Calculated properties

At the HSE06 level, triclinic C<sub>16</sub>H<sub>12</sub>Cd<sub>3</sub>N<sub>2</sub>O<sub>16</sub> in P-1 shows a theoretical band gap of 4.06 eV. According to HSE06, orthorhombic C<sub>13</sub>H<sub>9</sub>MnNO<sub>5</sub> in Imma has a theoretical band gap of 2.93 eV. At the r2SCAN level, monoclinic GaAu<sub>8</sub>Cu<sub>2</sub> in C2/m shows a theoretical band gap of 0.00 eV. According to HSE06, monoclinic C<sub>6</sub>H<sub>16</sub>N<sub>6</sub>O<sub>10</sub>Zn in C2/c has a theoretical band gap of 5.17 eV. At the r2SCAN level, orthorhombic PdIrNb<sub>14</sub> in Cmmm shows a theoretical band gap of 0.00 eV. According to HSE06, triclinic RbSb<sub>2</sub>Se<sub>4</sub> in P-1 has a theoretical band gap of 1.58 eV. At the HSE06 level, trigonal CrSbPoO<sub>6</sub> in P-31c shows a theoretical band gap of 3.47 eV. At the HSE06 level, VRhIr4 in Cmmm shows a theoretical band gap of 0.00 eV. At the HSE06 level, monoclinic bismuth disulfide in P2<sub>1</sub> shows a theoretical band gap of 1.52 eV. When BiS2 (monoclinic high-pressure phase, C2/m) is measured, the band gap is 1.1 eV (powder, UV-Vis-NIR spectroscopy). At the r²SCAN+rVV10 level, monoclinic gallium bismuthide in P2<sub>1</sub>/m shows a theoretical band gap of 0.00 eV. According to HSE06, FrTaN2 in I-42d has a theoretical band gap of 3.12 eV. At the HSE06 level, C13H14OS in P-1 shows a theoretical band gap of 2.88 eV. According to HSE06, monoclinic VTiNaO<sub>5</sub> in C2/c has a theoretical band gap of 3.85 eV. According to HSE06, monoclinic Cd<sub>2</sub>SbP<sub>2</sub>I in C2/c has a theoretical band gap of 1.99 eV. At the HSE06 level, orthorhombic Fe<sub>2</sub>ScGe<sub>2</sub> in Pbcm shows a theoretical band gap of 0.00 eV. According to r2SCAN, Ba2Pd2In in Fdd2 has a theoretical band gap of 0.00 eV. According to r2SCAN, Y6In2O in Fm-3m has a theoretical band gap of 0.00 eV. According to HSE06, tetragonal Sc<sub>4</sub>MgS<sub>5</sub> in I4/m has a theoretical band gap of 0.00 eV. At the HSE06 level, tetragonal Mo<sub>2</sub>AgSbO<sub>8</sub> in I-4 shows a theoretical band gap of 2.77 eV. At the r²SCAN+rVV10 level, YC in C2/m shows a theoretical band gap of 0.00 eV. At the HSE06 level, Sr2MoO5 in P1 shows a theoretical band gap of 3.20 eV. According to HSE06, monoclinic MnNiKS<sub>3</sub> in P2<sub>1</sub>/m has a theoretical band gap of 0.00 eV. According to HSE06, C28H24O4 in P-1 has a theoretical band gap of 3.08 eV. According to r²SCAN+U, triclinic PuBe<sub>2</sub>TlF<sub>8</sub> in P-1 has a theoretical band gap of 2.12 eV. At the HSE06 level, tetragonal sodium europium molybdate in I-4 shows a theoretical band gap of 3.05 eV. According to HSE06, NaCa2C3H in P4/mbm has a theoretical band gap of 2.07 eV. According to HSE06, tetragonal NiCo<sub>2</sub>Si in P4/mmm has a theoretical band gap of 0.00 eV. At the HSE06 level, DyPSe4 in No. 2 (remark: 4f levels left out) shows a theoretical band gap of 1.97 eV. According to HSE06, monoclinic BiLa<sub>3</sub>NTe in P2<sub>1</sub>/m has a theoretical band gap of 0.00 eV. At the r²SCAN+rVV10 level, rhombohedral Bi<sub>2</sub>Au<sub>3</sub>Cs<sub>3</sub> in R-3m shows a theoretical band gap of 1.27 eV. At the HSE06 level, orthorhombic calcium metasilicate in Imma shows a theoretical band gap of 5.99 eV. According to HSE06, Ca2SnBr6 in P-31m has a theoretical band gap of 3.88 eV.